Computed values

Calculations on the (101) surface of MgZn2S3 (Cc) with r²SCAN yield a surface energy γ of 0.6 J m-2. With r²SCAN, we obtain for TbNbRu2 (No. 123) a bulk modulus K of 168 GPa. Calculations on Ba2CuO2I (P21/m) with derived from HSE06, and from the study of self-trapping (r²SCAN+rVV10, with the carrier's self-interaction removed), with any spin-orbit correction yield a computed bandgap with any SOC correction, minus the depth of the hole polaron level of 2.81 eV. Calculations on Li3TiV2O6 (No. 12) with HSE yield a computed E_gap of 0.0 eV. With r²SCAN, we obtain for Ba2CuO2Br (No. 166) a D_calc of 4.77 g/cm³, a decomposition energy ΔEd (compound minus competing phases) of -33 meV per atom and a cohesive energy of the solid of 4.76 eV per atom. With r²SCAN, we obtain for Co2Cu3 (R-3m) a largest local moment of 1.94 μ_B, a magnetization of 0.00 T, an absolute DOS spin polarization at EF of 0.00 % and an energy by which FM order is favored over the best competing order of -13 meV per magnetic atom. With r²SCAN+rVV10, we obtain for IrSb7Te16F48 (P1) a bulk modulus K of 20 GPa. Calculations on Ca2MnNbO6 (No. 2) with r²SCAN+U yield a heat of formation of -3.0 eV per atom. With r²SCAN, we obtain for Ba3Au4Ge4 (Immm) a shear modulus G of 26 GPa and an elastic modulus of 68 GPa. Calculations on Ti3TaN2 (No. 11) with r²SCAN yield a magnetization M of 0.0 μB per atom. Calculations on Ti7Si(CO3)16 (No. 2) with r²SCANh yield a magnetization M of 0.0 μB per atom. Calculations on Li7MnTa8O24 (No. 12) with r²SCAN yield a largest local moment of 4.28 μ_B, a magnetization of 0.00 T and an energy by which FM order is favored over the best competing order of -3 meV per magnetic atom. Calculations on Ti4Cu2In5 (No. 139) with r²SCAN yield a largest local moment of 0.64 μ_B, a magnetization of 0.00 T, an absolute DOS spin polarization at EF of 0.00 % and an energy by which FM order is favored over the best competing order of -20 meV per magnetic atom. Calculations on Ti47ReIn16 (No. 8) with r²SCAN yield a D_calc of 6.08 g/cm³, a decomposition energy ΔEd (compound minus competing phases) of 17 meV per atom, a cohesive energy of the solid of 4.35 eV per atom and a Fermi-level density of states of 0.68 per eV per atom. Calculations on SrAuP (No. 194) with HSE yield an average volume per atom of 23 A^3/atom. Calculations on interstitial Al in diamond-cubic Ge (Fd-3m) with the study of a defect (r²SCAN, against HSE06's band edges) yield a defect formation energy E_f (EF at midgap, most favorable chemical potentials) of 3.16 eV and an interstitial formation energy at mid-gap (elemental reference) of 3.16 eV. With r²SCAN, against HSE06's band edges, we obtain for a H interstitial (H(i)) in Sn2GeSi (No. 122) a donor ionisation energy (EC − ED) of 0.22 eV, a depth of the defect's deepest level from the nearer band edge of 0.22 eV, an acceptor level above the VBM of 0.37 eV and a defect formation energy of interstitial hydrogen in the +1 charge state for EF at the top of the valence band of 1.56 eV. With r²SCAN, we obtain for Mo3Re2C (P4132) a bulk modulus K of 327 GPa. With HSE, we obtain for TlY(BO3)2 (R-3) a computed E_gap of 4.0 eV. Calculations on interstitial H in Ag2HgSnS4 (Pmn21) with r²SCAN+rVV10, against HSE06's band edges yield a defect formation energy of interstitial hydrogen in the +1 charge state for EF at the top of the valence band of 0.29 eV. Calculations on NiRhGe2 (No. 11) with r²SCAN yield a F adsorption energy (r2SCAN) of -0.845 eV. Calculations on the (10-10) surface of MgZn4Te5 (P3m1) with r²SCAN+rVV10 yield a surface energy γ of 0.4 J m-2. With r²SCAN+rVV10, we obtain for Sr3Pd2Ga9 (No. 71) a D_calc of 6.61 g/cm³, a decomposition energy ΔEd (compound minus competing phases) of 59 meV per atom, a cohesive energy of the solid of 3.57 eV per atom and a Fermi-level density of states of 0.34 per eV per atom. Calculations on SrIrO3 (No. 63) with r²SCAN yield a heat of formation of -1.8 eV per atom. Calculations on Al2GeTe(211) (No. 122) with r²SCAN yield a surface energy γ of 0.7 J m-2. With r²SCAN, against HSE06's band edges, we obtain for a H interstitial (H(i)) in Sm3Cu3Sb4 (No. 220) a defect formation energy of interstitial hydrogen in the +1 charge state for EF at the top of the valence band of 1.12 eV. Calculations on the (211) surface of HfNi4As2 (P42/mnm) with learned potential, on a structure that it relaxed and DFT didn't yield a MLIP adsorption energy of N (MLIP-relaxed structure, no DFT relaxation) of -0.45 eV. With r²SCAN+rVV10, we obtain for MgCdSe2(001) (No. 115) a surface energy γ of 0.6 J m-2. With r²SCAN+U, we obtain for Fe2Ge3O8 (No. 96) a bulk modulus K of 156 GPa. With r²SCAN+rVV10 with independent particles and HSE06's gap, we obtain for Cd3TeS2 (No. 43) (gap: HSE06, wavelength: 589, thickness: 500) a polarization-dependent absorption edge shift of 0.13 eV, an abs. coeff. (589 nm) of 4.17 per μm, a photovoltaic efficiency limit for an absorber thickness of 500 nm of 26.1 % and an electronic contribution to the relative permittivity at the independent-particle level of 6.06. Calculations on Mg2MnNb2O8 (No. 15) with r²SCAN yield a D_calc of 4.71 g/cm³, a decomposition energy ΔEd (compound minus competing phases) of 5 meV per atom and a cohesive energy of the solid of 6.08 eV per atom. When the (110) surface of ZnS (F-43m) is measured, the ionisation energy is 7.5 eV ((110) face, photoemission) and the electron affinity is 3.8 eV ((110) face, photoemission ionisation energy minus band gap). With HSE06, as a correction to r²SCAN+rVV10, we obtain for the (110) face of sphalerite (ZnS) a HSE06-calculated ionization energy (IE) of 6.76 eV and a HSE06 electron affinity of 3.32 eV.